First-principles data

Al$_2$PAs (P3m1, #156); HSE06 hybrid DFT; calculated band gap 2.41 eV
Li$_2$HfCl$_6$ (R-3, #148); optB88-vdW; calculated band gap 4.01 eV
Cd2CuInS4 (I-42m); r2SCAN meta-GGA; calculated band gap 0.60 eV
SiGe (I2$_1$2$_1$2$_1$, #24); HSE06 hybrid DFT; calculated band gap 1.00 eV; vs experimental value: Si0.5Ge0.5 (alloy, amorphous): optical gap 1.45 eV (film, hydrogenated a-Si,Ge:H, about 50 at.% Ge, glow discharge, Tauc plot)
BaMoSe$_4$ (I4$_1$/a, #88); HSE06@PBE; calculated band gap 1.40 eV
Bi$_2$OS$_2$ (P4/nmm, #129), +2.25% shear strain between [001] and [100]; HSE06+D3; calculated band gap 1.20 eV; vs experimental value: unstrained Bi2OS2 (tetragonal layered, CeOBiS2 type, P4/nmm): band gap 0.99 eV (powder, diffuse reflectance)
In$_4$AlAs$_5$ (I-4, #82), on the lattice of In4AlP5; evGW0@r2SCAN; calculated band gap 1.53 eV
GaAl$_5$P$_6$ (P-4m2, #115), at 4 GPa; evGW@r2SCAN; calculated band gap 2.43 eV
Li$_5$PS (P4/mmm, #123); HSE06 hybrid DFT; calculated band gap 2.09 eV
NbW7 (P4/mmm); HSE06 hybrid DFT; calculated band gap 0.00 eV
Zr$_2$AuCu (Cmmm, #65); HSE03; calculated band gap 0.00 eV
Ga$_5$N$_2$As$_3$ (R3m, #160), at 3 GPa; HSE03; calculated band gap 0.00 eV